{"formula": "BaZrAs2O8", "sg": "C2/m, #12", "xc": "hybrid DFT (HSE06)", "D_calc [g/cm^3]": 4.301, "average distance from each atom to its closest neighbor [Å]": 1.795, "a-axis lattice constant [Å]": 8.758, "lattice parameter b [Å]": 5.580, "lattice constant c [Å]": 8.008, "conventional-cell β [degrees]": 92.55}
{"formula": "lutetium iron zinc oxide Lu2FeZnO6", "sg": "R-3, #148", "xc": "mBEEF", "calculated electronic band gap [eV]": 0.75}
{"formula": "cesium copper gold iodide Cs2CuAuI6", "sg": "I4/mmm, #139", "xc": "SOGGA11", "E_form [eV atom⁻¹]": -0.70}
{"formula": "NiTeSe", "sg": "P3m1", "xc": "DFT (r2SCAN)", "density of states within about 0.2 eV of the Fermi energy [states/eV per atom]": 0.440, "average Fermi velocity [10⁵ m/s]": 5.183, "direction-averaged ωp [eV]": 4.350, "bare in-plane plasma frequency ωp,ab [eV]": 4.397, "c-axis Drude plasma frequency [eV]": 4.253, "(ρλ)_avg over directions [10⁻¹⁶ Ω m²]": 16.88}
{"formula": "Ca2Os2Ge2C", "sg": "C2/m, #12", "xc": "hybrid DFT (HSE06)", "mean atomic volume [Å^3/atom]": 18.1}
{"formula": "LuNbO4", "sg": "F-43m", "xc": "WC", "Voigt-Reuss-Hill Poisson ratio ν_VRH": 0.434, "polycrystalline longitudinal elastic wave velocity vl [km/s]": 5.360, "shear sound speed (polycrystalline) [km/s]": 1.828, "ΘD (elastic) [K]": 197.4}
{"formula": "intermetallic Ti3Cu", "sg": "P4/mmm, #123", "xc": "DFT (r2SCAN)", "E_form [eV atom⁻¹]": -0.06}
{"formula": "elpasolite K2LiAlF6", "xc": "HSE06+BSE", "ground-state direct-exciton binding energy [eV]": 1.782, "index of refraction at 589 nm (excitons included)": 1.484, "expt.": "K2LiAlF6 (phase not stated): refractive index 1.391 (at 589 nm, middle principal value)"}
{"formula": "K3In2Br5", "sg": "I4/mmm", "case": "+3.38% shear strain between [110] and [001]", "xc": "DFT (LDA)", "calculated electronic band gap [eV]": 1.25}
{"formula": "intermetallic PtAl4Sn", "sg": "P4/mmm, #123", "xc": "DFT-PBEsol", "density of states within about 0.2 eV of the Fermi energy [states/eV per atom]": 0.280, "direction-averaged ωp [eV]": 4.786, "bare in-plane plasma frequency ωp,ab [eV]": 4.644, "c-axis Drude plasma frequency [eV]": 5.057, "(ρλ)_avg over directions [10⁻¹⁶ Ω m²]": 17.23, "basal-plane ρλ [10⁻¹⁶ Ω m²]": 18.31}
{"formula": "hafnium diselenide (HfSe2)", "sg": "R-3m, #166", "case": "+3% biaxial strain in the (0001) plane", "xc": "DFT (LDA)", "mean atomic volume [Å^3/atom]": 25.3}
{"formula": "C15 TiCr2", "case": "-1.5% biaxial strain in the (001) plane", "xc": "MACE-MPA-0 (machine-learned potential)", "mean atomic volume [Å^3/atom]": 13.4, "expt.": "unstrained TiCr2 (P63/mmc): volume 14.05 Å³/atom (diffraction)"}
{"formula": "VCr", "sg": "Pm-3m", "case": "on the lattice of VMo", "xc": "rSCAN", "remark": "doubtful: the cells may be in different spin or electronic states, so their differences needn't come from the stated change", "density of states within about 0.2 eV of the Fermi energy [states/eV per atom]": 1.282, "average Fermi velocity [10⁵ m/s]": 3.195}
{"formula": "strontium tin sulfide SrSn4S5", "sg": "Immm, #71", "xc": "DFT (r2SCAN)", "E_form [eV atom⁻¹]": -0.81}
{"formula": "zinc-blende magnesium telluride", "case": "+1.2% uniaxial strain along [110]", "xc": "DFT-PBEsol", "mean atomic volume [Å^3/atom]": 33.4, "expt.": "unstrained MgTe (P63mc): volume 32.42 Å³/atom (diffraction)"}
{"formula": "intermetallic Cu2In", "sg": "Fd-3m, #227", "xc": "DFT-PBEsol", "resistivity ρ at 300 K [micro-ohm cm]": 7.2}